Simulation summary

MACE-MPA-0+D3(BJ) (machine-learned potential) gives monoclinic N2ScY [C2] (biaxial ε∥ = -2%, (010) plane) a strain-induced change in total energy of 14.34 meV/atom and a direction-averaged in-plane stress σip (positive for tension) of -9.048 GPa. Experimentally, CoPt (P4/mmm) has an ordered moment of 1.7 μB (for Co, on a powder). r2SCAN meta-GGA predicts that L10 CoPt [P4/mmm] (biaxial ε∥ = -2.25%, (001) plane) has a density of electronic states g(E) within roughly 0.2 eV on either side of the Fermi level of 0.682 states/eV per atom, an average band velocity magnitude at EF of 4.968 10⁵ m/s, a spin polarization near EF of -52.94 %, a largest local spin magnetic moment μ_spin of 2.130 μ_B and a direction-averaged in-plane stress σip (positive for tension) of -10.31 GPa. Experimentally, CdO (rocksalt, Fm-3m) has a highest zone-centre phonon of 262 cm⁻¹ (infrared measurements). PET-OMat-S (machine-learned potential) gives wurtzite CdO [P63mc] (remark: without LO-TO splitting) a highest optical phonon frequency at Γ of 427 cm-1. PET-OMAD-S (machine-learned potential) gives triclinic Al3B2InN6 [P1] a bulk modulus B0 of 213 GPa. MS2 predicts that tetragonal NbW8 [I4/mmm] (biaxial ε∥ = +3%, (001) plane) has a density of electronic states g(E) within roughly 0.2 eV on either side of the Fermi level of 0.415 states/eV per atom. In the lab, unstrained LuO4V (I41/amd) shows a volume of 12.80 Å³/atom (298 K, diffraction). HSE06 hybrid DFT gives zircon-type LuO4V [I41/amd] (biaxial ε∥ = +1.5%, (001) plane) a volume of 13.2 Å³/atom. AM05 gives orthorhombic AuCsSe2Zn [Cmme] a computed direct gap Eg,dir of 1.835 eV. DFT-LDA predicts that cubic LiNbPbRu [F-43m] has a bulk modulus B0 of 165 GPa. rev-vdW-DF2 predicts that monoclinic PtTe4Ti [P2/m] (at 6 GPa) has a density of electronic states g(E) within roughly 0.2 eV on either side of the Fermi level of 0.640 states/eV per atom. PET-OMat-S (machine-learned potential) gives rhombohedral Mg2Ni9Sc [R-3m] a formation energy of -0.26 eV atom⁻¹. SevenNet-0 (machine-learned potential) gives tetragonal GaMoRh6 [P4/mmm] a C44 of 81.72 GPa, an isotropic Poisson ratio (VRH) of 0.397, a longitudinal acoustic velocity (polycrystalline average) of 5.293 km/s, a S-wave velocity of the polycrystalline material of 2.186 km/s and a Debye temperature from elastic constants of 301.9 K. PET-MAD-S 1.6 (machine-learned potential) predicts that Bi3Te2S2 [C2/m] (remark: doubtful: it relaxed to a cell whose proportions differ from the given one's by over 8%) has a volume of 33.6 Å³/atom. r2SCAN meta-GGA gives tetragonal GeO4Zr [P4/nbm] (biaxial ε∥ = +2%, (001) plane) (remark: doubtful) a hole eff. mass (directional harmonic avg.) of 1.089 m₀. r2SCAN meta-GGA predicts that trigonal In2Sn7 [P-31m] (biaxial ε∥ = +0.5%, (0001) plane) has a lattice strain perpendicular to the (0001) planes of -0.367 %. r2SCAN meta-GGA predicts that orthorhombic BCo [Pnma] (biaxial ε∥ = +0.75%, (100) plane) has an optical reflectivity at a wavelength of 589 nm of 60.53 %, a real part of the complex refractive index at 589 nm of 3.091, an extinction coefficient at 589 nm of 3.820, a real part of the complex refractive index at 193 nm of 2.112 and an extinction coefficient at 193 nm of 1.829. PET-MAD-S 1.6+D3(BJ) (machine-learned potential) gives B-type O3Y2 (biaxial ε∥ = +1.5%, (010) plane) a strain-induced change in total energy of 4.662 meV/atom and a direction-averaged in-plane stress σip (positive for tension) of 3.687 GPa. DFT (PBEsol) predicts that trigonal Pb2SSe5Zn4 [P3m1] has a formation energy of -0.52 eV atom⁻¹. r2SCAN meta-GGA gives hexagonal CW (biaxial ε∥ = -1.5%, (11-20) plane) a lattice strain perpendicular to the (11-20) planes of 0.969 %. DFT (PBEsol) gives tetragonal BaLa4Sr4 [I4/mmm] a density of electronic states g(E) within roughly 0.2 eV on either side of the Fermi level of 1.685 states/eV per atom, a shear modulus (VRH average) of 9.80 GPa, a Young's modulus (Voigt–Reuss–Hill average) of 24.87 GPa, a C11 of 34.32 GPa, a C12 of 3.55 GPa and a C13 of 15.28 GPa. DFT (PBEsol) gives orthorhombic Ba2SSeTe2Ti [Immm] (constrained to the Ba2ZrSTe2Se lattice) a density of electronic states g(E) within roughly 0.2 eV on either side of the Fermi level of 0.290 states/eV per atom. r2SCAN meta-GGA predicts that monoclinic NbO4P [C2/c] has a formation energy of -2.25 eV atom⁻¹. Measurements on unstrained CaO3Ti (orthorhombic perovskite, Pnma) find a smallest direct gap of 3.5 eV (Gamma-Gamma, approximate). r2SCAN meta-GGA predicts that tetragonal CaO3Ti [I4/mcm] (uniaxial [110] strain of +0.75%) has a computed direct gap Eg,dir of 2.720 eV. r2SCAN meta-GGA gives Ta7Cr6 [R-3m] a volume of 15.1 Å³/atom. r2SCAN meta-GGA predicts that Bi2WO6 [C2/m] has a CBM effective mass of 2.67 m₀. HSE06 hybrid DFT predicts that orthorhombic Ir2W3Zr3 [Pmm2] has a computed band-gap energy of 0.00 eV. DFT (PBEsol) predicts that monoclinic Cu2HgSe2SiTe2 [C2] (remark: doubtful: the gap is so narrow that the bands may be crossed or inverted) has a computed band-gap energy of 0.03 eV. MACE-MPA-0 (machine-learned potential) predicts that monoclinic PS2Sc3 [C2/c] has a volume of 18.0 Å³/atom. BEEF-vdW predicts that LaAu2Si2 [P4/nmm] (on the lattice of UAu2Si2) has a density of electronic states g(E) within roughly 0.2 eV on either side of the Fermi level of 0.306 states/eV per atom. PET-OMat-S (machine-learned potential) gives tetragonal CdPb4Se2Te3 [I4mm] a formation energy of -0.42 eV atom⁻¹. PBEsol+DMFT predicts that MgCu2ZnO4 [Pmm2] (on the lattice of MgSn2ZnO4) has a largest paramagnetic-state d-shell local moment at long times of 0.868 μ_B and a highest instantaneous on-site magnetic moment of the d electrons of 0.948 μ_B. r2SCAN meta-GGA predicts that W4MoN5 [P-6m2] has a density of electronic states g(E) within roughly 0.2 eV on either side of the Fermi level of 0.520 states/eV per atom. vdW-DF-cx gives trigonal BiBrPo [P3m1] a volume of 34.5 Å³/atom.